At the MACE-MPA-0 (machine-learned potential) level, LaAg$_{3}$Si$_{2}$ (space group P6/mmm, No. 191) shows a volume of 20 Å^3/atom. At the PBE0@PBE level, SrAl2HfO6 (space group P4/mmm) (at 6 GPa) shows a computed band gap of 4.6 eV. At the hybrid DFT (HSE06) level, cubic LaAlO3 (space group Pm-3m) (-2% biaxial strain in the (001) plane) shows a computed E$_{g}$^dir of 4.745 eV. Experiment gives unstrained LaAlO3 (rhombohedral perovskite, R-3c) a band gap of 5.5 eV (single crystal, 300 K, VUV optical absorption). According to PET-OMAD-S+D3(BJ) (machine-learned potential), an isolated sheet of LiBiCl$_{4}$ (in-plane strain: +1.5%, biaxial) has a strain energy of 1.526 meV per atom and an average in-plane stress σ$_{2D}$ (+ tensile, − compressive) of 0.374 N/m. At the r2SCAN+rVV10 level, ZrMoSe$_{4}$ (space group P-6m2, No. 187) shows an E$_{form}$ of -1.0 eV atom⁻¹. At the SevenNet-0 (machine-learned potential) level, TiW (space group Pm-3m, No. 221) (under uniaxial strain of +2.4% in the [111] direction) shows a strain energy of 3.286 meV per atom and a σ$_{uniaxial}$ (tensile > 0) of 2.593 GPa. According to DFT (PBEsol), Hf$_{4}$CN$_{3}$ (space group Cmmm, No. 65) has a volume of 12 Å^3/atom. According to DFT (PBEsol), h-HfRuP ((11-20) plane strained biaxially by -3%) has a volume of 14 Å^3/atom.